Calculated properties

When MoWC2 (P-6m2) is calculated with BLYP, the D(E) averaged from about 0.2 eV below to about 0.2 eV above E$_F$ is 0.190 states/eV per atom. We ran DFT-PBEsol on TiTaW2 (P4/mmm) and found that its intrinsic resistivity at 300 K is 12.2 μΩ cm. We ran LAK on GeSSe (P3m1) (uniaxially strained by -1% along [0001]) and found that its theoretical direct band gap is 1.322 eV. We ran DFT-PBEsol on SrSb (P-62m) (remark: doubtful: the k-mesh, or the interpolation on it, may be too coarse) and found that its stiffness matrix element C13 is 19.07 GPa and its stiffness matrix element C33 is 57.09 GPa. We ran DFT-PBEsol on AlBP$_2$ (P3m1) (uniaxially strained by -1.5% along [1$\bar{1}$00]) and found that its transverse wave speed c$_T$ in a polycrystalline solid is 5.244 km s⁻¹ and its Θ$_D$ (elastic) is 692.2 K. Experimentally, ZnS (F-43m) has a volume of 20.51 Å³/atom (diffraction). We ran DFT-PBEsol on cubic zinc(II) sulfide and found that its volume per atom is 19.2 A^3/atom. Measurements on HgF2 (Fm-3m) find a volume of 14.17 Å³/atom (diffraction). We ran PET-MAD-S 1.6 (machine-learned potential) on HgF2 (Fm-3m) and found that its volume per atom is 14.2 A^3/atom. We ran PW91 on Ti$_2$CS MAX phase (-2% (0001) biaxial strain) and found that its D(E) averaged from about 0.2 eV below to about 0.2 eV above E$_F$ is 0.235 states/eV per atom, its E$_{strain}$ is 12.08 meV per atom and its average in-plane stress (tensile positive) is -7.891 GPa. When hexagonal close-packed rhenium is calculated with DFT (LDA), the D(E) averaged from about 0.2 eV below to about 0.2 eV above E$_F$ is 0.775 states/eV per atom and the Fermi velocity averaged over the Fermi surface is 5.276 10⁵ m/s. We ran DFT-PBEsol on Zr$_2$HfCN$_2$ (P$\bar{3}$m1) and found that its bulk modulus B$_0$ is 257 GPa. In experiments on CoSi2 (Fm-3m), the resistivity is 15 μΩ cm (fluorite, 298 K, approximate). When fluorite-type cobalt disilicide (Fm$\bar{3}$m) is calculated with DFT-r2SCAN, the intrinsic resistivity at 300 K is 8.9 μΩ cm. We ran DFT-PBEsol on wurtzite indium(III) nitride (at p = 5 GPa) and found that its volumetric change is -3.334 %. In experiments on TaC (Fm-3m) at ambient pressure, the volume is 11.04 Å³/atom (diffraction). When rocksalt tantalum monocarbide (at p = 8 GPa) is calculated with DFT-PBEsol, the volume per atom is 10.7 A^3/atom. We ran PET-OMat-S (machine-learned potential) on TaVMoP$_3$ (P3m1) and found that its lowest optical phonon frequency at Γ (imaginary shown as negative) is 138.3 cm⁻¹. As measured, CdSe (P63mc) has a thermal conductivity of 9 W/(m K) (300 K, approximate), a thermal conductivity of 6.2 W/(m K) (hexagonal, point group 6mm, single crystal, in the basal plane, 293 K) and a thermal conductivity of 6.9 W/(m K) (hexagonal, point group 6mm, single crystal, along c, 293 K). We ran PET-OMAD-S (machine-learned potential) on wurtzite CdSe (P63mc) and found that its directionally averaged lattice thermal conductivity κ$_L$ at 300 K is 7.677 W/(m K), its lattice thermal conductivity perpendicular to the c axis at 300 K is 7.182 W/(m K), its c-axis κ$_{lat}$ at 300 K is 8.666 W/(m K) and its Tr(κ$_L$)/3 at 300 K with zero isotopic mass variance is 7.883 W/(m K). As measured, SrHgO2 (P3221) has a volume of 20.14 Å³/atom (diffraction). We ran DFT-r2SCAN on SrHgO2 (R-3m) and found that its volume per atom is 20.4 A^3/atom.